DFT results

compound & symmetry & functional & result & observed \\
\hline
tetragonal Zn4CdS4Se & I-4m2, #119 & LDA & C33 106.8 GPa; C44 41.98 GPa; Poisson's ratio from the Hill-averaged bulk and shear moduli 0.326; longitudinal acoustic velocity (polycrystalline average) 5.027 km s⁻¹; polycrystalline shear wave velocity 2.553 km s⁻¹; Debye temperature from elastic constants 312.0 K & - \\
LiNbO3-type SnMgO3 & - & r2SCAN & C33 289.1 GPa; C44 103.3 GPa; Poisson's ratio from the Hill-averaged bulk and shear moduli 0.263; longitudinal acoustic velocity (polycrystalline average) 7.378 km s⁻¹; polycrystalline shear wave velocity 4.185 km s⁻¹; Debye temperature from elastic constants 620.6 K & - \\
tetragonal Zr5Pt3 intermetallic & P-4m2, #115 & PBEsol & C33 327.0 GPa; C44 48.02 GPa; Poisson's ratio from the Hill-averaged bulk and shear moduli 0.331; longitudinal acoustic velocity (polycrystalline average) 4.599 km s⁻¹; polycrystalline shear wave velocity 2.314 km s⁻¹; Debye temperature from elastic constants 291.7 K & Zr5Pt3 (P63/mcm): Debye temperature 190 K (from the heat capacity, on a polycrystal) \\
trigonal strontium indium hydride (SrIn2H2) & P-3m1, #164 & PBEsol & C33 46.89 GPa; C44 29.25 GPa; Drude plasma energy ħω_p averaged over directions 1.538 eV; basal-plane Drude plasma energy ħω_p 1.559 eV; ρ × λ (directional average) 123.1 10⁻¹⁶ Ω m²; resistivity–mean free path product in the basal plane 131.3 10⁻¹⁶ Ω m² & - \\
Ti4SSe7 & P3m1 & rVV10 & C33 43.43 GPa; C44 13.19 GPa; Poisson's ratio from the Hill-averaged bulk and shear moduli 0.251 & - \\
HfCr2SiC4 & P3m1 & HSE06 & C33 337.1 GPa; C44 26.03 GPa; Poisson's ratio from the Hill-averaged bulk and shear moduli 0.382; longitudinal acoustic velocity (polycrystalline average) 6.457 km s⁻¹; polycrystalline shear wave velocity 2.818 km s⁻¹; Debye temperature from elastic constants 421.6 K & - \\
Ir4Cu & I4/m & HSE06 & C33 531.2 GPa; C44 222.3 GPa; Poisson's ratio from the Hill-averaged bulk and shear moduli 0.267; longitudinal acoustic velocity (polycrystalline average) 5.375 km s⁻¹; polycrystalline shear wave velocity 3.029 km s⁻¹; Debye temperature from elastic constants 420.2 K & - \\
tetragonal Sc3ZnGa2 intermetallic & P4/mmm, #123 & PBEsol & C33 109.7 GPa; C44 79.74 GPa; Poisson's ratio from the Hill-averaged bulk and shear moduli 0.270; longitudinal acoustic velocity (polycrystalline average) 5.314 km s⁻¹; polycrystalline shear wave velocity 2.983 km s⁻¹; Debye temperature from elastic constants 376.8 K & - \\
hexagonal hafnium palladium silicide (HfPd2Si) & P6_3/mmc, #194 & PBEsol & C33 302.4 GPa; C44 68.05 GPa; Poisson's ratio from the Hill-averaged bulk and shear moduli 0.336; longitudinal acoustic velocity (polycrystalline average) 5.061 km s⁻¹; polycrystalline shear wave velocity 2.515 km s⁻¹; Debye temperature from elastic constants 333.6 K & - \\
trigonal Sc2HfRh2 intermetallic & P-3m1, #164 & PBEsol & C33 146.7 GPa; C44 58.36 GPa; Poisson's ratio from the Hill-averaged bulk and shear moduli 0.340; longitudinal acoustic velocity (polycrystalline average) 4.715 km s⁻¹; polycrystalline shear wave velocity 2.324 km s⁻¹; Debye temperature from elastic constants 290.0 K & - \\
rhombohedral Sn3TeSe8 & R-3m, #166 & rVV10 & C33 31.57 GPa; C44 8.37 GPa; Poisson's ratio from the Hill-averaged bulk and shear moduli 0.292 & - \\
Zr6CO5 & P4/mmm & PBEsol & C33 260.2 GPa; C44 76.96 GPa; Poisson's ratio from the Hill-averaged bulk and shear moduli 0.264; longitudinal acoustic velocity (polycrystalline average) 6.856 km s⁻¹; polycrystalline shear wave velocity 3.881 km s⁻¹; Debye temperature from elastic constants 552.0 K & - \\
YCuGe & P63mc & HSE06 & C33 79.78 GPa; C44 71.34 GPa; Poisson's ratio from the Hill-averaged bulk and shear moduli 0.232; longitudinal acoustic velocity (polycrystalline average) 4.941 km s⁻¹; polycrystalline shear wave velocity 2.920 km s⁻¹; Debye temperature from elastic constants 360.4 K & - \\
BaLaNi2P2 & P-3m1 & PBEsol & C33 146.8 GPa; C44 42.20 GPa; Poisson's ratio from the Hill-averaged bulk and shear moduli 0.295; longitudinal acoustic velocity (polycrystalline average) 4.932 km s⁻¹; polycrystalline shear wave velocity 2.660 km s⁻¹; Debye temperature from elastic constants 326.4 K & - \\
hexagonal RuGa2Al6 intermetallic & P-62m, #189 & HSE06 & C33 158.2 GPa; C44 49.66 GPa; Poisson's ratio from the Hill-averaged bulk and shear moduli 0.247; longitudinal acoustic velocity (polycrystalline average) 6.235 km s⁻¹; polycrystalline shear wave velocity 3.614 km s⁻¹; Debye temperature from elastic constants 474.3 K & - \\
VSe4 & P4/mcc & PBEsol & C33 128.1 GPa; C44 20.83 GPa; Poisson's ratio from the Hill-averaged bulk and shear moduli 0.247; longitudinal acoustic velocity (polycrystalline average) 4.152 km s⁻¹; polycrystalline shear wave velocity 2.408 km s⁻¹; Debye temperature from elastic constants 291.0 K & - \\